Simulation summary

PBEsol run on AgTe₂Y [P-42₁m], ε_[110] = -1%, uniaxial (remark: doubtful) finished: static dielectric constant = 18.8
WC run on BaO₄Se [F-43m], under 10 GPa finished: computed band gap = 3.51 eV
PBE run on Fe₂O₆Te [P4₂/mnm], alternating spin-up and spin-down (100) planes finished: net magnetic moment = 0.00 μB/atom
PBE run on Cu₂GaInO₄ [P-3m1], -2.4% (0001) biaxial strain finished: lowest optical phonon at the zone centre (negative if imaginary) = 44.77 cm⁻¹
PBEsol run on ClMn₂N [Pm] finished: net magnetic moment = 0.00 μB/atom
PBEsol run on B20 NiSi [P2₁3], +2.4% strain along [001], no Poisson relaxation finished: density of states within about 0.2 eV of the Fermi level = 0.337 states/eV per atom, energy relative to the unstrained cell = 4.831 meV/atom, uniaxial stress, positive in tension = 5.547 GPa
PBEsol run on xenotime-type O₄PSc, ε_[110] = +0.75%, uniaxial (remark: doubtful) finished: hole mass (harmonic mean over directions) = 2.469 m_e
PBE run on CuNb [P-6m2] finished: density of states within about 0.2 eV of the Fermi level = 0.844 states/eV per atom, mean Fermi velocity = 4.812 10⁵ m/s
SevenNet-0 (machine-learned potential) run on orthorhombic InS, +3% shear deformation between [100] and [001] (remark: doubtful: it relaxed to a cell whose proportions differ from the given one's by over 8%; without LO-TO splitting) finished: highest zone-center phonon frequency = 279 cm-1; vs measured: unstrained InS (Pnnm): highest zone-centre phonon = 317.6 cm⁻¹ (single crystal, 300 K, Raman scattering)
PET-OMat-S+D3(BJ) (machine-learned potential) run on BiSbSeTe₂ [Cm], +4.5% (001) biaxial strain finished: energy relative to the unstrained cell = 15.89 meV/atom, mean in-plane stress, positive in tension = 1.700 GPa
r²SCAN+D4 run on beta-GaTe finished: lowest optical phonon at the zone centre (negative if imaginary) = 15.69 cm⁻¹
r²SCAN run on GeO₃Sn [Amm2] finished: mean electron effective mass = 0.35 m_e
r²SCAN+SOC run on TaZn₂ [Fd-3m] finished: density of states at the Fermi level = 0.385 states/eV per atom, shear modulus (Hill average) = 107.2 GPa, Young's modulus (Hill average) = 265.4 GPa, elastic constant C11 = 316.5 GPa, elastic constant C12 = 95.19 GPa, elastic constant C44 = 104.9 GPa
HSE06@PBE run on MoSe₃TeW [P3m1], ε_[1-100] = -4.5%, uniaxial finished: computed band gap = 1.01 eV
PBE+U run on orthorhombic CrVO4 [Cmcm] finished: lattice constant a = 5.646 Å, lattice constant b = 8.437 Å, lattice constant c = 6.192 Å; vs measured: a = 5.568, b = 8.208, c = 5.977 Å (diffraction, on the paper's own axes)
PET-OMat-S (machine-learned potential) run on Al₃As₃InP [Pm], ε_[001] = -0.8%, uniaxial finished: energy relative to the unstrained cell = 0.439 meV/atom, uniaxial stress, positive in tension = -0.742 GPa